Calculated properties

At the PBEsol level, orthorhombic CoZnSiO$_4$ (Imma) ((100) in-plane biaxial strain of -2%) shows a maximum first-shell Co–neighbour separation r$_{max}$ of 1.964 Å and an out-of-plane strain ε$_⊥$ for the (100) orientation of 1.595 %.

At the PBEsol level, LiZnPO4 (I-4) (+1% uniaxial strain along [001]) shows a volume per atom of 11.8 Å³/atom. In experiments on unstrained LiZnPO4 (Cc), the volume is 12.02 Å³/atom (diffraction).

According to r2SCAN, hexagonal TaTiN$_2$ (P-6) ((0001) in-plane biaxial strain of +1.5%) has an electronic DOS in a window of about ±0.4 eV centered on the Fermi energy of 0.356 states/eV per atom.

According to PBE0@PBE, trigonal SnSSe (P3m1) (uniaxial strain ε = -1.2% along [1-100]) has a calculated band gap of 1.79 eV. Measurements on SnSSe (alloy, P-3m1) find a band gap of 1.59 eV (nanostructure, diffuse reflectance).

According to PBEsol, rhombohedral ScBi$_2$FeO$_6$ (R3) has a unit-cell edge length a of 5.644 Å, a cell length c of 14.07 Å, a mass per unit volume of 7.891 g/cm3, an average nearest-neighbor distance ⟨d$_{NN}$⟩ of 2.060 Å, a minimum distance from O to its nearest neighbors of 1.955 Å and a maximum first-shell O–neighbour separation r$_{max}$ of 2.484 Å.

According to r2SCAN, cubic Ru (Fm-3m) has a compression modulus of 333 GPa. Experiment gives Ru (P63/mmc) a bulk modulus of 320.8 GPa (300 K).

According to PBEsol, tetragonal SrBaZr$_2$O$_6$ (P4/mmm) ([001], [100] shear strain component = +4.5%) has an effective mass of electrons of 0.48 m0.

According to r2SCAN, hexagonal TaVN$_2$ (P-6m2) (P-6m2 ordered phase, 33% dissimilar pairs) has a mass per unit volume of 9.489 g/cm3, an average nearest-neighbor distance ⟨d$_{NN}$⟩ of 2.006 Å, a unit-cell edge length a of 3.539 Å and a cell length c of 12.58 Å.

According to MS2, hexagonal Co$_4$NiGe (P-6m2) (P = 7.5 GPa) has a calculated band gap of 0.00 eV.

At the LDA level, trigonal ordered BiTe$_{0.5}$Se$_{0.5}$ (P3m1) (remark: doubtful: it includes the strain energy of another functional's geometry) shows an E$_f$ of -0.24 eV/atom.

At the rev-vdW-DF2 level, hexagonal TaWS$_4$ (P-6m2) ((0001) in-plane biaxial strain of -1.5%) shows a volume per atom of 18.2 Å³/atom.

At the PBE level, 24R-SiC (R3m) (at 8 GPa) shows a unit-cell edge length a of 3.059 Å, a cell length c of 60.02 Å, a mass per unit volume of 3.285 g/cm3, an average nearest-neighbor distance ⟨d$_{NN}$⟩ of 1.873 Å, a minimum distance from Si to its nearest neighbors of 1.872 Å and a maximum first-shell Si–neighbour separation r$_{max}$ of 1.880 Å. In experiments on SiC (27R, R3m) at ambient pressure, a = 3.08, c = 68 Å. In experiments on SiC (mixed 4H and 6H, P63mc) at ambient pressure, the density is 3.21 g/cm³ (ceramic, sintered with 1.5 wt% C added, about 0.6 wt% O in powder).

According to r2SCAN, tetragonal Mn$_3$NiN (P-4m2) has an electronic DOS in a window of about ±0.4 eV centered on the Fermi energy of 0.474 states/eV per atom and a maximum local spin moment of 3.430 Bohr magnetons.

According to PET-OMat-S (machine-learned potential), rhombohedral GaVCGe (R3m) has a Voigt–Reuss–Hill shear modulus of 24.08 GPa, a Hill-averaged Young's modulus of 66.77 GPa, an elastic stiffness coefficient c$_{11}$ of 116.8 GPa, an elastic stiffness coefficient c$_{12}$ of 77.88 GPa, an elastic stiffness coefficient c$_{13}$ of 83.59 GPa and an elastic stiffness coefficient c$_{33}$ of 176.5 GPa.

At the MS2 level, orthorhombic PtPd$_3$Ni$_2$Si$_3$ (Amm2) (uniaxial [100] strain of +3%, laterally clamped) shows a calculated band gap of 0.00 eV.

According to revPBE, IrNi3GeSi3 (Pm) has an electronic DOS in a window of about ±0.2 eV centered on the Fermi energy of 0.279 states/eV per atom.

At the r2SCAN level, rhombohedral BiFe$_2$AlO$_6$ (R3) shows an effective mass of electrons of 1.85 m0.

At the HSE06 level, trigonal ordered AlP$_{0.5}$As$_{0.5}$ (P3m1) shows a calculated band gap of 2.01 eV.

According to PBE+D3, tetragonal Rb$_5$PH$_2$ (P4/mmm) has a volume per atom of 38.5 Å³/atom.

According to RPBE, trigonal SnReS$_4$ (P3m1) has an electronic DOS in a window of about ±0.2 eV centered on the Fermi energy of 0.406 states/eV per atom, a spin polarisation near the Fermi level of 76.73 % and a maximum local spin moment of 0.748 Bohr magnetons.

According to HSE06, PbSe (P63/mmc) has a calculated band gap of 1.76 eV. Experimentally, PbSe (phase not stated) has a band gap of 0.26 eV (298 K, direct, at L, optical absorption).

According to PET-OMat-S (machine-learned potential), trigonal Cd$_2$HgS$_2$Se (P3m1) (remark: without LO-TO splitting) has a top zone-centre optical mode of 270 cm^-1.

According to GFN1-xTB (tight binding), rhombohedral ordered Ge$_{0.25}$Si$_{0.75}$ (R3m) ((0001) in-plane biaxial strain of -1%) (remark: without LO-TO splitting) has a top zone-centre optical mode of 458 cm^-1. As measured, Ge0.25Si0.75 (diamond-type random alloy, Fd-3m) has a highest zone-centre phonon of 502 cm⁻¹ (film, 300 K, Raman scattering).

According to PBEsol, an ultrathin sheet of MoReS$_4$ has an electronic DOS in a window of about ±0.2 eV centered on the Fermi energy of 0.550 states/eV per atom.